We ran PBE on HfTaZr2Si4 in Pmmm and found that its mass density is 7.779 g/cm3, its nearest-neighbor distance averaged over all atoms is 2.686 angstrom, its unit cell dimension a is 3.831 angstrom, its length of lattice vector b is 4.802 angstrom, its length of lattice vector c is 7.592 angstrom and its mean Zr-site bond distance (CN = 12) is 2.943 angstrom.
When Au3Ag in Pmmn is calculated with r2SCAN, the mass density is 16.53 g/cm3, the nearest-neighbor distance averaged over all atoms is 2.891 angstrom, the unit cell dimension a is 4.801 angstrom, the length of lattice vector b is 5.838 angstrom, the length of lattice vector c is 5.008 angstrom and the mean Ag-site bond distance (CN = 12) is 2.917 angstrom.
We ran r2SCAN on SrZrO3 in P4/mbm and found that its mass density is 5.381 g/cm3, its nearest-neighbor distance averaged over all atoms is 2.201 angstrom, its unit cell dimension a is 5.782 angstrom, its length of lattice vector c is 4.188 angstrom and its shortest Zr nearest-neighbor distance is 2.093 angstrom. Experimentally, SrZrO3 (perovskite, Pnma) has a density of 5.458 g/cm³ (from unit-cell volume).
When KInTe2 in I4/mcm is calculated with r2SCAN, the mass density is 4.819 g/cm3, the nearest-neighbor distance averaged over all atoms is 3.049 angstrom, the unit cell dimension a is 8.735 angstrom, the length of lattice vector c is 7.391 angstrom and the mean K-site bond distance (CN = 10) is 3.714 angstrom. Measurements on it find a = 8.52, c = 7.39 Å.
When CoPd2Si6 in P-3m1 is calculated with PBEsol, the mass density is 5.578 g/cm3, the nearest-neighbor distance averaged over all atoms is 2.360 angstrom, the unit cell dimension a is 3.893 angstrom, the length of lattice vector c is 9.986 angstrom and the mean Pd-site bond distance (CN = 8) is 2.471 angstrom.
When HfTaC2 in R-3m is calculated with PBEsol, the mass density is 13.75 g/cm3, the nearest-neighbor distance averaged over all atoms is 2.248 angstrom, the unit cell dimension a is 3.195 angstrom, the length of lattice vector c is 15.72 angstrom and the mean Hf-site bond distance (CN = 6) is 2.292 angstrom. In the lab, Ta0.5Hf0.5C (alloy, rock salt, Fm-3m) shows a density of 13.6 g/cm³ (X-ray diffraction).
We ran PBE on cubic KNbO3 and found that its mass density is 4.582 g/cm3, its nearest-neighbor distance averaged over all atoms is 2.180 angstrom, its unit cell dimension a is 4.026 angstrom and its mean K-site bond distance (CN = 3) is 2.847 angstrom. In the lab, it shows a density of 4.634 g/cm³ (cubic perovskite, calculated from crystal structure) and a = 4.018 Å (cubic perovskite).
When δ′-NbN in P63/mmc is calculated with PBE, the mass density is 8.259 g/cm3, the nearest-neighbor distance averaged over all atoms is 2.216 angstrom, the unit cell dimension a is 2.984 angstrom, the length of lattice vector c is 5.574 angstrom and the shortest Nb nearest-neighbor distance is 2.216 angstrom. Experimentally, NbN (P63/mmc) has a = 2.967, c = 5.547 Å (δ', anti-NiAs type). Experimentally, NbN (phase not stated) has a density of 8.4 g/cm³ (298 K).
We ran PBE on Cu4Zn4AsP3 in P-43m (-1.5% biaxial strain parallel to (001)) and found that its mass density is 6.041 g/cm3, its nearest-neighbor distance averaged over all atoms is 2.456 angstrom, its shortest bond length from Cu to its first coordination sphere is 2.438 angstrom, its longest Cu–neighbour distance in the first coordination sphere is 3.023 angstrom and its perpendicular strain ε⊥ along the (001) normal is 1.975 %.
We ran PBE on PbHfMoO6 in F-43m and found that its mass density is 7.474 g/cm3, its nearest-neighbor distance averaged over all atoms is 2.043 angstrom, its unit cell dimension a is 8.007 angstrom and its mean Pb-site bond distance (CN = 12) is 2.832 angstrom.
When DyMnSi in Pnma is calculated with PBE, the mass density is 7.677 g/cm3, the nearest-neighbor distance averaged over all atoms is 2.573 angstrom, the unit cell dimension a is 7.051 angstrom, the length of lattice vector b is 4.196 angstrom, the length of lattice vector c is 7.180 angstrom and the mean Mn-site bond distance (CN = 4) is 2.497 angstrom.
We ran PBEsol on ZrSn3C4 in Pm (at 3 GPa) and found that its mass density is 6.981 g/cm3, its nearest-neighbor distance averaged over all atoms is 1.952 angstrom and its average distance from the Sn site to its first coordination shell is 2.379 angstrom.
When HfSi7C8 in Pm is calculated with r2SCAN, the mass density is 4.446 g/cm3, the nearest-neighbor distance averaged over all atoms is 1.895 angstrom, the unit cell dimension a is 5.449 angstrom, the length of lattice vector b is 3.135 angstrom, the length of lattice vector c is 10.30 angstrom and the ∠(a, c) of the conventional cell is 90.35 deg.
When KH2PO3Te in Cm is calculated with PBEsol, the mass density is 3.162 g/cm3, the nearest-neighbor distance averaged over all atoms is 1.568 angstrom, the unit cell dimension a is 6.661 angstrom, the length of lattice vector b is 6.381 angstrom, the length of lattice vector c is 6.429 angstrom and the ∠(a, c) of the conventional cell is 107.8 deg.
We ran PBEsol on Pb3HfTi2O9 in Pm and found that its mass density is 8.860 g/cm3, its nearest-neighbor distance averaged over all atoms is 2.027 angstrom, its unit cell dimension a is 5.729 angstrom, its length of lattice vector b is 3.973 angstrom, its length of lattice vector c is 8.914 angstrom and its ∠(a, c) of the conventional cell is 106.2 deg.
When Li2VF6 in P42/mnm is calculated with PBEsol, the mass density is 3.167 g/cm3, the nearest-neighbor distance averaged over all atoms is 1.878 angstrom, the unit cell dimension a is 4.587 angstrom, the length of lattice vector c is 8.911 angstrom and the mean V-site bond distance (CN = 6) is 1.851 angstrom. Experiment gives Li2VF6 (P42/mnm) a = 4.6, c = 8.966 Å (powder X-ray diffraction).
When chalcopyrite CuBS2 is calculated with PBEsol, the mass density is 4.172 g/cm3, the nearest-neighbor distance averaged over all atoms is 2.014 angstrom, the unit cell dimension a is 4.946 angstrom, the length of lattice vector c is 9.011 angstrom and the mean B-site bond distance (CN = 4) is 1.938 angstrom. Experiment gives it a = 5.044, c = 8.947 Å (powder X-ray diffraction).
When ThCo2 in Fd-3m is calculated with PBEsol, the mass density is 12.91 g/cm3, the nearest-neighbor distance averaged over all atoms is 2.660 angstrom, the unit cell dimension a is 7.114 angstrom and the mean Co-site bond distance (CN = 6) is 2.515 angstrom.
When BaCaZr2O6 in P4/mmm is calculated with LDA (remark: doubtful), the mass density is 5.516 g/cm3.
We ran PBE on Nb3TaN4 in Pm-3m and found that its mass density is 9.927 g/cm3, its nearest-neighbor distance averaged over all atoms is 2.209 angstrom, its unit cell dimension a is 4.419 angstrom and its mean Ta-site bond distance (CN = 6) is 2.209 angstrom.
When NaLaZr2O6 in Pmma (Pmma site ordering, fraction of unlike pairs = 33%) is calculated with r2SCAN, the mass density is 5.426 g/cm3, the nearest-neighbor distance averaged over all atoms is 2.138 angstrom, the unit cell dimension a is 5.767 angstrom, the length of lattice vector b is 8.154 angstrom and the length of lattice vector c is 5.731 angstrom.
When In4Al2As3Sb3 in C2 is calculated with r2SCAN, the mass density is 5.158 g/cm3, the nearest-neighbor distance averaged over all atoms is 2.589 angstrom, the unit cell dimension a is 18.50 angstrom, the length of lattice vector b is 6.205 angstrom, the length of lattice vector c is 6.189 angstrom and the ∠(a, c) of the conventional cell is 90.54 deg.
We ran PBEsol on zinc-blende MgSe in F-43m and found that its mass density is 3.271 g/cm3, its nearest-neighbor distance averaged over all atoms is 2.573 angstrom, its unit cell dimension a is 5.941 angstrom and its mean Mg-site bond distance (CN = 4) is 2.573 angstrom. Experiment gives MgSe (rock salt, Fm-3m) a density of 4.21 g/cm³.
We ran r2SCAN on TaSi2 in Fddd and found that its mass density is 8.991 g/cm3, its nearest-neighbor distance averaged over all atoms is 2.530 angstrom, its unit cell dimension a is 4.769 angstrom, its length of lattice vector b is 8.541 angstrom, its length of lattice vector c is 8.601 angstrom and its mean Ta-site bond distance (CN = 10) is 2.723 angstrom. Measurements on TaSi2 (P6222) find a density of 9.06 g/cm³.
When Sn2Cd2SSe3 in Pm (under an applied pressure of 2 GPa) is calculated with rev-vdW-DF2, the mass density is 6.332 g/cm3, the nearest-neighbor distance averaged over all atoms is 2.742 angstrom and the mean Cd-site bond distance (CN = 3) is 2.768 angstrom.
When MoSe2 in Pa-3 is calculated with PBEsol, the mass density is 7.099 g/cm3, the nearest-neighbor distance averaged over all atoms is 2.558 angstrom, the unit cell dimension a is 6.193 angstrom and the mean Mo-site bond distance (CN = 6) is 2.558 angstrom. As measured, MoSe2 (hexagonal, P63/mmc) has a density of 6.9 g/cm³ (298 K).
When AgCuNiSn in F-43m (+0.5% biaxial strain in the (001) plane) is calculated with PBE, the mass density is 9.391 g/cm3, the nearest-neighbor distance averaged over all atoms is 2.716 angstrom, the shortest bond length from Ni to its first coordination sphere is 2.716 angstrom and the longest Ni–neighbour distance in the first coordination sphere is 2.716 angstrom.
When Pb2HfTiO6 in P4/mmm is calculated with PBEsol, the mass density is 9.409 g/cm3, the nearest-neighbor distance averaged over all atoms is 2.137 angstrom, the unit cell dimension a is 4.035 angstrom, the length of lattice vector c is 7.985 angstrom and the mean Hf-site bond distance (CN = 6) is 2.038 angstrom.
We ran PBEsol on NbAlMo in P3m1 and found that its mass density is 7.449 g/cm3, its nearest-neighbor distance averaged over all atoms is 2.712 angstrom, its unit cell dimension a is 4.505 angstrom, its length of lattice vector c is 2.738 angstrom and its mean Al-site bond distance (CN = 8) is 2.777 angstrom.
When Nb2O5 in I4/mmm is calculated with PBE, the mass density is 3.294 g/cm3, the nearest-neighbor distance averaged over all atoms is 1.918 angstrom, the unit cell dimension a is 5.270 angstrom, the length of lattice vector c is 9.648 angstrom and the mean Nb-site bond distance (CN = 5) is 1.926 angstrom. Experimentally, Nb2O5 (phase not stated) has a density of 4.47 g/cm³ (given as specific gravity).
We ran PBE on Ni7Al2Ga2 in P-6m2 and found that its mass density is 7.309 g/cm3, its nearest-neighbor distance averaged over all atoms is 2.377 angstrom, its unit cell dimension a is 4.010 angstrom, its length of lattice vector c is 9.857 angstrom and its mean Ga-site bond distance (CN = 10) is 2.537 angstrom.
We ran PBEsol on LuCdSn in F-43m and found that its mass density is 8.764 g/cm3, its nearest-neighbor distance averaged over all atoms is 2.924 angstrom, its unit cell dimension a is 6.752 angstrom and its mean Cd-site bond distance (CN = 8) is 2.924 angstrom.